At the DFT-LDA level, Sr4SeTe3 [Cmmm, orthorhombic] shows a static relative permittivity of 12.
At the DFT (PBEsol) level, VPd2Ni [P4/mmm, tetragonal] (constrained to the VPd2Au lattice) shows a magnetic moment per atom of 0.0 μ_B/atom.
At the DFT (PBEsol) level, CaHg2 [C2/m, monoclinic] shows a N(E) within ~0.4 eV of EF of 0.466 states/eV per atom.
At the optB88-vdW level, BaAg2Al3 [P6/mmm, hexagonal] shows a N(E) within ~0.2 eV of EF of 0.391 states/eV per atom.
At the r2SCAN meta-GGA level, Z phase (TaCrN) (ε_biax = +1% in the (100) plane, all other strains zero) shows a lowest zone-centre optic mode frequency (negative when imaginary) of 108.8 cm^-1.
Measurements on unstrained MoTe2 (P63/mmc) find a volume of 24.96 Å³/atom (diffraction). According to DFT-LDA, 3R-MoTe2 (biaxially strained by +1.5% in the (0001) plane) has a volume per atom of 25 Å^3/atom.
At the HSE06+BSE level, pyrochlore Cd2Nb2O7 shows a RI at 589 nm (incl. excitons) of 2.508.
According to HSE06+D3(BJ), Sb3AsO4F4 [P1, triclinic] (remark: doubtful: it relaxed to a cell whose proportions differ from the given one's by over 8%) has a mh* (harmonic average over directions) of 1.433 m0, a modulus of rigidity (Hill average) of 10.97 GPa, an E_VRH of 25.34 GPa, a highest Γ-point phonon frequency of the simulation cell of 780.6 cm^-1 and a Poisson's ratio νH in the Hill approximation of 0.155.
At the DFT (PBEsol) level, Na3BrF2 [P-3m1, trigonal] shows a heat of formation of -2.3 eV atom⁻¹.
At the r2SCAN+D3(BJ) level, Zr2SSe2Te [Pm] (+2.4% uniaxial strain along [001], other dimensions held) shows a strain energy per atom of 4.967 meV per atom and a uniaxial stress (tension positive) of 2.461 GPa.
According to PET-MAD-S 1.6 (machine-learned potential), In3Al2P4Bi [R3m, rhombohedral] has a modulus of rigidity (Hill average) of 28.93 GPa, an E_VRH of 75.13 GPa, a C11 of 103.6 GPa, a C12 of 42.05 GPa, a C13 of 37.19 GPa and a C33 of 119.5 GPa.
According to r2SCAN meta-GGA, TaVN [P-3m1, trigonal] has a heat of formation of -0.9 eV atom⁻¹.